Calculated properties

| Crystal | Space group | Functional | Volume [Å³ per atom] | measured |
|---|---|---|---|---|
| Gd3Y13O24 | P1 | DFT (r2SCAN) | 15.1 | - |
| Al6Au4Sm | I4/mmm | DFT (r2SCAN) | 18.9 | - |
| YCuS2 | I-42d | DFT (r2SCAN) | 23.1 | YCuS2 (Pnma): volume 21.06 Å³/atom (diffraction) |
| HfIn5Pt3 | P3m1 | DFT (r2SCAN) | 21.8 | - |
| As3GaNi3 | Pm | r2SCAN+rVV10 | 15.2 | - |
| GaN4Ti3 | R3m | DFT (r2SCAN) | 10.0 | - |
| Ge2O7W | P-1 | r2SCAN+rVV10 | 11.1 | - |
| PrZn3WN5 | P63mc | DFT (r2SCAN) | 15.2 | - |